DFT results

| formula | space group | case | functional | formation energy [eV atom⁻¹] | experiment |
|---|---|---|---|---|---|
| monoclinic NbTe2Br2 | C2/m | - | r2SCAN+rVV10 | -0.7 | - |
| rhombohedral LaZnNS | R3m | - | r2SCAN+rVV10 | -1.2 | - |
| Ta4MoCN4 | Amm2 | - | r2SCAN+rVV10 | -1.1 | - |
| rhombohedral ordered CdGa0.75Al1.25S4 | R-3m | - | r2SCANh | -1.0 | - |
| YbLu2Te4 | Cm | - | r2SCAN+rVV10 | -1.6 | - |
| tetragonal CaWO4 (calcium tungstate) | I-42m | - | DFT-HSE06 | -2.5 | CaWO4 (I41/a): formation enthalpy -392.5 kcal/mol (298 K) |
| tetragonal SbSeI (antimony selenoiodide) | I41md | - | DFT-r2SCAN | -0.3 | SbSeI (Pnma): formation enthalpy -77.31 kJ/mol (powder, 298 K, electromotive force) |
| rhombohedral EuYbPCl | R-3m | - | DFT-r2SCAN | -1.9 | - |
| hexagonal GeO2 (germanium dioxide) | P63mc | - | DFT-r2SCAN | -1.7 | GeO2 (phase not stated): formation enthalpy -538 kJ/mol (298 K) |
| hexagonal Ti2Mn2AlC3 | P63/mmc | - | DFT-r2SCAN | -0.6 | - |
| tetragonal BeNiI | P4/nmm | - | r2SCAN+rVV10 | 0.2 | - |
| monoclinic Ba4Pa2O9 | C2 | spin polarization neglected | DFT-r2SCAN | -3.5 | - |
| CsZn2(BO3)F2 | R32 | - | DFT-HSE06 | -2.3 | - |
| monoclinic YWO3N | Cc | - | r2SCAN+rVV10 | -2.6 | - |
| cubic LuNiP | F-43m | - | DFT-r2SCAN | -1.0 | - |
| LiScZrO4 | P2/c | - | DFT-r2SCAN | -3.4 | - |
| cubic Mn3Co4Si | Im-3m | - | DFT-r2SCAN | -0.3 | - |
| K2Te | Fm-3m | - | DFT-HSE06 | -1.1 | - |
| tetragonal Ba2Sb | I4/mmm | - | r2SCAN+rVV10 | -1.1 | - |
| monoclinic La3Te2I5 | P21/m | - | DFT-r2SCAN | -1.8 | - |
| NbReO5Cl2 | Cm | - | r2SCAN+rVV10 | -1.9 | - |
| tetragonal KPbNbTcO6 | P4/nmm | - | r2SCAN+rVV10 | -2.2 | - |
| Li2CaGeO4 | Pmn21 | - | DFT-PBE | -2.2 | - |
| GdRuSiH | P4/nmm | - | DFT-r2SCAN | -0.8 | - |
| tetragonal NaRuAs | P4/nmm | - | DFT-r2SCAN | -0.5 | - |
| triclinic K5Ti3O8 | P-1 | - | r2SCAN+rVV10 | -2.6 | - |
| MnWO5 | P-1 | - | r2SCAN+rVV10 | -2.2 | - |
| tetragonal SrEuCl2F2 | P4mm | - | DFT-r2SCAN | -3.6 | - |
| tetragonal Pd2ZrS4 | I41/a | - | DFT-r2SCAN | -1.0 | - |
| CdZrF6 | Fm-3m | - | DFT-r2SCAN | -3.4 | - |
| L12 TiIr3 | Pm-3m | - | DFT-r2SCAN | -0.8 | - |
| tetragonal Cs2LuInCl6 | I4/m | - | r2SCAN+rVV10 | -2.2 | - |